{"formula": "Cs2RbKClF3", "sg": "Pm, #6", "xc": "r²SCAN", "ε_∞ (isotropic average)": 2.198, "mean long-wavelength refractive index": 1.483}
{"formula": "Zr2AgZn6", "sg": "P6/mmm, #191", "xc": "SCAN", "mean density of states in a window of roughly ±0.2 eV centred on E_F [states/eV per atom]": 0.556}
{"formula": "NbRh2Al3", "sg": "P4/mmm, #123", "xc": "HSE", "V/N [Å^3/atom]": 14.2}
{"formula": "ordered Cd0.5Mg0.5S", "sg": "P4/mmm, #123", "xc": "AFQMC", "cohesive energy [eV/atom]": 3.353}
{"formula": "ordered Cs0.5Rb0.5K2TeH", "sg": "I4/mmm, #139", "xc": "revTPSS", "V/N [Å^3/atom]": 34.0}
{"formula": "TaIn3", "sg": "I4/mmm, #139", "xc": "r²SCAN", "calculated band gap [eV]": 0.00}
{"formula": "zinc diarsenide (ZnAs2)", "sg": "I4122, #98", "experiment": "ZnAs2 (P21/c): volume = 23.29 Å³/atom (diffraction)", "xc": "r²SCAN", "V/N [Å^3/atom]": 21.5}
{"formula": "Mg2ZnO3", "sg": "I4/mmm, #139", "case": "uniaxial strain ε = -2.4% along [110]", "xc": "AM05", "energy relative to the unstrained structure [meV atom⁻¹]": 4.443, "stress along the uniaxial loading direction (positive for tension) [GPa]": -6.291}